{"compound": "MgGa2Se4", "space_group": "Fd-3m", "system": "on the lattice of MgSc2Se4", "measured": "unstrained MgGa2Se4 (defect chalcopyrite-like, tetragonal, I-4): band gap = 2.96 eV (powder, 300 K, UV-Vis-NIR diffuse reflectance)", "method": "evGW0@r²SCAN", "calculated band gap [eV]": 1.41}
{"compound": "Hf2PtPd", "space_group": "Cmmm", "method": "HSE", "calculated band gap [eV]": 0.00}